At the DFT (LDA) level, face-centered cubic nickel (under biaxial strain of +1% in the (110) plane) shows a cell volume per atom of 10.2 Å3/atom. When unstrained Ni (Fm-3m) is measured, the volume is 10.94 Å³/atom (293 K, diffraction).